Simulation summary

Q: What does r2SCAN give for Co5Ga6 in Immm (-1% uniaxial strain along [100])?
A: The d_max from Ga to its first coordination shell is 3.010 angstrom and the avg. transverse strain εT is 0.269 %.

Task: estimate the GFN1-xTB (tight binding) result for Pb₃SnSe₃Te in Amm2, #38 ((001) in-plane biaxial strain of -1%).
Answer: V/N 25.6 Å3/atom

Q: What does vdW-DF-C09 give for Ni2In-type Mn₂Sn (ferromagnetically ordered) (remark: doubtful: it includes the strain energy of another functional's geometry)?
A: The formation energy from the elements is 0.27 eV atom⁻¹.

Task: estimate the SevenNet-l3i5 (machine-learned potential) result for CrRh₄CoAl₂ in P4/mmm, #123.
Answer: elastic stiffness constant C11 324.5 GPa, elastic stiffness constant C12 87.25 GPa, elastic stiffness constant C13 196.8 GPa, elastic stiffness constant C33 214.3 GPa and elastic stiffness constant C44 107.4 GPa

Task: estimate the PBEsol result for TlTaF₆ in R3̄, #148.
Answer: formation energy from the elements -2.95 eV atom⁻¹

Task: estimate the r2SCAN result for chalcopyrite ZnSnAs₂ ((001) in-plane biaxial strain of +0.75%).
Answer: calculated band gap Eg 0.24 eV
As measured, unstrained ZnSnAs2 (I-42d) has a band gap of 0.75 eV.

Q: What does WC give for CoCuAl₃ in I4mm, #107?
A: The near-Fermi-level density of states (DOS, window half-width ≈ 0.2 eV) is 0.409 states/eV per atom.

Q: What does Hartree-Fock give for Bi₃SbSe₂Te₄ in Pm, #6?
A: The energy at which optical absorption first reaches 10 per micrometre is 5.418 eV, the reflectivity R(λ = 589 nm) is 26.70 %, the index of refraction at 589 nm is 3.138, the index of refraction at 193 nm is 5.840 and the imaginary part of the refractive index at 193 nm is 2.669.

Q: What does r2SCAN give for TaNbW₂C₃ in R3m, #160?
A: The formation energy from the elements is -0.24 eV atom⁻¹.

Task: estimate the r2SCAN result for NaGaAsH in P63mc.
Answer: V/N 18.3 Å3/atom

Task: estimate the PBEsol+DMFT result for Mn₂PdFe₉ in P4/mmm, #123.
Answer: largest long-lived d-shell local moment in the paramagnetic state 2.042 Bohr magnetons and highest instantaneous on-site magnetic moment of the d electrons 2.641 Bohr magnetons

Task: estimate the rev-vdW-DF2 result for Al₂SeS in Cm, #8 (remark: doubtful).
Answer: me* 0.72 m_0